DFT results

With r2SCAN, we obtain for Co1 Cu6 Ni4 Ru1 [Cm] (remark: doubtful) a magnetic moment of 0.4 μB/atom.

With PBEsol, we obtain for Cu2 Ge2 Np1(100) surface [I4/mmm] (6.0 Å film) a magnetic moment of 0.9 μB/atom.

With PBEsol, we obtain for the (110) surface of Co2CuAl4 [I4/mmm] (9.8 Å film) a magnetic moment of 0.2 μB/atom.

With HSE06, we obtain for a (001) film of GdP (about 8 Å thick, with Zr for the outermost Gd) a magnetic moment of 1.2 μB/atom.

Calculations on Ir2 V1(101) surface [I4$_{1}$/amd] (3.7 Å film) with r2SCAN yield a magnetic moment of 0.0 μB/atom.

With r2SCAN, we obtain for Co1 Pt1 [P-3m1] a magnetic moment of 1.1 μB/atom. Experiment gives Co1 Pt1 (L1_0, P4/mmm) a saturation moment per atom of 0.95 μB (sample only partially ordered, neutron diffraction).

With HISS, we obtain for CeSb [Fm-3m] a magnetic moment of 0.5 μB/atom. As measured, it has a saturation moment per atom of 1 μB (field-aligned paramagnetic phase above the 1/3 plateau, single crystal, SQUID magnetometry).

With vdW-DF-cx, we obtain for Mg4 Ni1 O5(100) surface [C2/m] (17.1 Å film) a magnetic moment of 0.2 μB/atom.

With PBEsol, we obtain for scheelite-type praseodymium arsenate(001) surface (11.5 Å film) a magnetic moment of 0.3 μB/atom.

With rMS-RPBEl, we obtain for the (100) surface of CoPdNi2 [I-4m2] (8.9 Å film) a magnetic moment of 0.9 μB/atom.

Calculations on Mo1 Se8 Ti2 Zr1 [C2/m] with vdW-DF-C09 yield a magnetic moment of 0.1 μB/atom.

With PBEsol, we obtain for O6 Ru1 Sr1 Te1 [P312] a magnetic moment of 0.2 μB/atom.

Calculations on Cr1 Pd4 [I4/m] with vdW-DF2 (remark: not the ground state) yield a magnetic moment of 0.7 μB/atom.

Calculations on Cu1 O6 Ta1 V1 [P1] with HSE06 (remark: not the ground state) yield a magnetic moment of 0.1 μB/atom.

With r2SCAN, we obtain for Co1 Mg1 O6 Y2(11-20) surface [R-3] (10.8 Å film) a magnetic moment of 0.2 μB/atom.

With PBEsol, we obtain for Rh4Fe [I4/mmm] a magnetic moment of 0.5 μB/atom.

Calculations on Co2 Ni1(110) surface [I4/mmm] (3.4 Å film) with PBEsol yield a magnetic moment of 1.4 μB/atom.

Calculations on a film with its surfaces parallel to the (001) planes of Co4 Fe3 (about 10 Å thick ({100} on the underlying cubic axes), with Mn for the outermost Co) with r2SCAN yield a magnetic moment of 2.9 μB/atom.

Calculations on Co1 Ir8(100) surface [I4/mmm] (12.1 Å film) with r2SCAN yield a magnetic moment of 0.3 μB/atom.

Calculations on Co6 Fe2 Sc3 Zr5 [C2] with PBEsol (remark: doubtful: it relaxed to a cell whose proportions differ from the given one's by over 8%) yield a magnetic moment of 0.2 μB/atom.

Calculations on Co3 Mn4 Ni1 [I4/mmm] with HSE06 yield a magnetic moment of 2.5 μB/atom.

Calculations on In1 Pu2 Rh2(100) surface [P4/mbm] (3.7 Å film) with LDA yield a magnetic moment of 2.1 μB/atom.

Calculations on Ce1 Cu2 Li1 P2 [P-3m1] with LDA yield a magnetic moment of 0.1 μB/atom.

Calculations on rhombohedral europium oxyfluoride(0001) surface (6.4 Å film) with HSE06 yield a magnetic moment of 2.0 μB/atom.

With MS1, we obtain for a 2D form of I1 N1 U1 [P4/nmm] (1 layer) a magnetic moment of 0.7 μB/atom.

With optB86b-vdW, we obtain for Co2 Ge1 Si1 V1 [Cmcm] a magnetic moment of 0.2 μB/atom.

Calculations on a film with its surfaces parallel to the (001) planes of Cu3 Ni1 Pt2 (about 11 Å thick (on the ordered crystal's own axes), with Fe for the outermost Cu) with HSE06 yield a magnetic moment of 0.8 μB/atom.

With PBEsol, we obtain for the (001) surface of CrAl2 [I41/amd] (11.5 Å film) a magnetic moment of 0.8 μB/atom.

With PBEsol, we obtain for MnFe8Pd3 [Pmmm] a magnetic moment of 2.2 μB/atom.

Calculations on Ag3 Mn1 S4(100) surface [I-42m] (11.2 Å film) with HSE12s yield a magnetic moment of 0.2 μB/atom.

With r2SCAN, we obtain for Cr1 Fe8 Mo1 Rh2 [P-4m2] (remark: doubtful) a magnetic moment of 2.0 μB/atom.

With r²SCAN+rVV10, we obtain for F6 Ni1 Pd1(10-10) surface [R-3] (5.7 Å film) a magnetic moment of 0.2 μB/atom.